We ran GGA-PBEsol on tetragonal CaTiO<sub>3</sub> and found that its mean atomic volume is 11.1 Å³ per atom. As measured, it has a volume of 11.76 Å³/atom (298 K, diffraction).

We ran r²SCAN on cubic ZnLi (space group Pm-3m) and found that its mean atomic volume is 14.3 Å³ per atom. When ZnLi (Fd-3m) is measured, the volume is 15.14 Å³/atom (diffraction).

We ran PET-OMAD-S (machine-learned potential) on tetragonal GeF<sub>2</sub> (space group P4<sub>1</sub>2<sub>1</sub>2) and found that its mean atomic volume is 16.4 Å³ per atom. In experiments on GeF2 (P212121), the volume is 16.73 Å³/atom (diffraction).

We ran rigid-ion Morse (force field) on SnSiO4 (space group Cmmm) (-3% biaxial strain in the (100) plane) and found that its mean atomic volume is 9.7 Å³ per atom.

When tetragonal SrYCoO<sub>4</sub> (space group I4mm) is calculated with PET-OMat-S (machine-learned potential), the mean atomic volume is 12.1 Å³ per atom.

We ran PET-OMat-S (machine-learned potential) on SnGeHf2O8 (space group Cmm2) (at 8 GPa) and found that its mean atomic volume is 11.5 Å³ per atom.

When CoAgZn2 (space group P4/mmm) is calculated with PW91, the mean atomic volume is 13.8 Å³ per atom.

When monoclinic Bi<sub>4</sub>AsTe<sub>4</sub>I (space group C2/m) (+1% biaxial strain in the (100) plane) is calculated with PBE+D3, the mean atomic volume is 34.4 Å³ per atom.

We ran MS2 on cubic NiSi (space group F-43m) (at 12 GPa) and found that its mean atomic volume is 15.0 Å³ per atom. Measurements on NiSi (Pnma) at ambient pressure find a volume of 12.10 Å³/atom (diffraction).

When tetragonal Ba<sub>2</sub>YCu<sub>3</sub>O<sub>8</sub> (space group P4/mmm) (-3% biaxial strain in the (001) plane) is calculated with GGA-PBE, the mean atomic volume is 12.3 Å³ per atom.

We ran GGA-PBE on SrRuO3 (space group I4/mcm) (+2% uniaxial strain along [110]) and found that its mean atomic volume is 12.6 Å³ per atom. Experiment gives unstrained SrRuO3 (Pnma) a volume of 12.08 Å³/atom (diffraction).

We ran GGA-PBE on matlockite-type SrFBr (-3% uniaxial strain along [110]) and found that its mean atomic volume is 22.8 Å³ per atom.

We ran PET-OMat-S (machine-learned potential) on TiSiC2 (space group P-4m2) and found that its mean atomic volume is 12.0 Å³ per atom.

When hexagonal HfV<sub>5</sub>N<sub>6</sub> (space group P-6m2) is calculated with GGA-PBEsol, the mean atomic volume is 8.8 Å³ per atom.

When trigonal Mo<sub>2</sub>SSe<sub>2</sub>Te (space group P3m1) (-2.25% uniaxial strain along [0001]) is calculated with MACE-MPA-0+D3(BJ) (machine-learned potential), the mean atomic volume is 20.2 Å³ per atom.

When TiMoC2 (space group Pmm2) is calculated with SevenNet-l3i5 (machine-learned potential), the mean atomic volume is 10.3 Å³ per atom.

We ran LDA on trigonal TaNbSi (space group P3m1) and found that its mean atomic volume is 16.8 Å³ per atom.

When orthorhombic ordered NbW<sub>0.5</sub>Mo<sub>0.5</sub> (space group Cmm2) (+1.6% uniaxial strain along [100]) is calculated with PET-MAD-S 1.6 (machine-learned potential), the mean atomic volume is 17.1 Å³ per atom.

When pyrophanite (MnTiO3) (space group R-3) is calculated with LAK, the mean atomic volume is 11.1 Å³ per atom. In the lab, it shows a volume of 10.89 Å³/atom (diffraction).

We ran vdW-DF on tetragonal Ni<sub>4</sub>CuAl<sub>5</sub> (space group P4/m) and found that its mean atomic volume is 12.7 Å³ per atom.

When monoclinic Y<sub>3</sub>Sc<sub>4</sub>InN<sub>8</sub> (space group Pm) (at 1.5 GPa) is calculated with GGA-PBE, the mean atomic volume is 12.9 Å³ per atom.

We ran GGA-PBE on tetragonal Ba<sub>2</sub>TiRuO<sub>6</sub> (space group P4/mmm) and found that its mean atomic volume is 13.1 Å³ per atom.

We ran GGA-PBE on ZrWO4 (space group Pc) and found that its mean atomic volume is 11.3 Å³ per atom.

We ran MACE-MPA-0 (machine-learned potential) on rhombohedral LaLuO<sub>3</sub> (space group R-3c) (at 8 GPa) and found that its mean atomic volume is 14.0 Å³ per atom.

We ran revPBE on rhombohedral ordered Mg<sub>0.5</sub>Zn<sub>0.5</sub>O (space group R-3m) (-2.4% biaxial strain in the (0001) plane) and found that its mean atomic volume is 9.8 Å³ per atom.

When beta-NiMn is calculated with GGA-PBEsol, the mean atomic volume is 11.8 Å³ per atom. Experiment gives it a volume of 13.23 Å³/atom (diffraction).

When orthorhombic Pd<sub>5</sub>NiGe<sub>3</sub> (space group Amm2) is calculated with r²SCAN, the mean atomic volume is 14.6 Å³ per atom.

We ran MACE-MPA-0 (machine-learned potential) on trigonal LaAlO<sub>3</sub> (space group P3m1) and found that its mean atomic volume is 12.7 Å³ per atom. Measurements on LaAlO3 (Pm-3m) find a volume of 11.08 Å³/atom (diffraction).

When tetragonal Ca<sub>2</sub>BiTaO<sub>6</sub> (space group P4/mmm) is calculated with PET-OMat-S (machine-learned potential), the mean atomic volume is 15.3 Å³ per atom.

We ran GGA-PBE on hcp Hf (space group P63/mmc) (+1.5% biaxial strain in the (10-10) plane) and found that its mean atomic volume is 23.0 Å³ per atom. Experiment gives unstrained Hf (P63/mmc) a volume of 22.35 Å³/atom (diffraction).

When orthorhombic HfTi<sub>2</sub>NbO<sub>8</sub> (space group Imm2) is calculated with GGA-PBEsol, the mean atomic volume is 11.2 Å³ per atom.

When orthorhombic Pb<sub>2</sub>HfTiO<sub>6</sub> (space group Pmm2) (+2% uniaxial strain along [010]) is calculated with GGA-PBEsol, the mean atomic volume is 13.4 Å³ per atom.